Simulation summary

- iron ruthenium phosphide (FeRu2P3) (No. 62): r2SCAN atomic volume 12.8 A^3/atom
- nickel beryllium arsenide (Ni2BeAs2) (No. 186), NM calculation: r2SCAN+rVV10 atomic volume 13.2 A^3/atom
- indium molybdenum oxide (In2MoO3) (No. 2): r2SCAN atomic volume 17.2 A^3/atom
- calcium cobalt aluminum silicide (Ca3Co5Al2Si5) (No. 25): r2SCAN atomic volume 15.6 A^3/atom
- yttrium rhodium tungsten oxide (YRhW3O12) (No. 148): r2SCAN atomic volume 19.5 A^3/atom
- intermetallic Fe2Ru3RhSn2 (No. 115): r2SCAN atomic volume 14.8 A^3/atom
- CsLaAu4 (P4/nbm): r2SCAN atomic volume 28.4 A^3/atom
- intermetallic Ti4Mn2InSn (No. 115): r2SCAN atomic volume 17.3 A^3/atom
- B3 calcium telluride: r2SCAN+rVV10 atomic volume 43.7 A^3/atom; vs measured: CaTe (Fm-3m): volume = 31.93 Å³/atom (diffraction)
- IrSb2O5 (Pmmn): r2SCAN+rVV10 atomic volume 12.7 A^3/atom
- lithium scandium oxide (LiSc2O3) (No. 63): r2SCANh atomic volume 10.2 A^3/atom
- calcium silver copper chloride (CaAgCuCl4) (No. 14): r2SCAN atomic volume 24.4 A^3/atom